First-principles data

| formula | space group | case | experiment | functional | remark | result |
|---|---|---|---|---|---|---|
| NaAgAl2S4 | #82 | biaxially strained by -1% in the (001) plane | - | r²SCAN | - | calculated minimum direct band gap 3.232 eV |
| CaGa3Ge | #8 | - | - | PBEsol | - | K0 56 GPa |
| TaW3CN3 | Pmm2 | - | - | PBEsol | - | ΔEf -0.6 eV per atom |
| MgTaPt2 | #123 | - | - | MS-PBEl | - | density of electronic states g(E) within roughly 0.4 eV on either side of the Fermi level 0.400 states/eV per atom |
| Sr2Al3GaS4Se4 | #6 | - | - | PBEsol | - | static relative permittivity 9 |
| ordered Hf0.125Ti0.125Zr0.75 | #65 | - | - | LDA | - | calculated band gap 0.0 eV |
| GeSnS3Te | P3m1 | -1.5% biaxial strain in the (0001) plane | - | rev-vdW-DF2 | - | atomic volume 23 Å3/atom |
| vanadium monoxide | #189 | - | VO (Fm-3m): volume 8.57 Å³/atom (diffraction) | SevenNet-0 (machine-learned potential) | doubtful: it relaxed to a cell whose proportions differ from the given one's by over 8% | atomic volume 11 Å3/atom |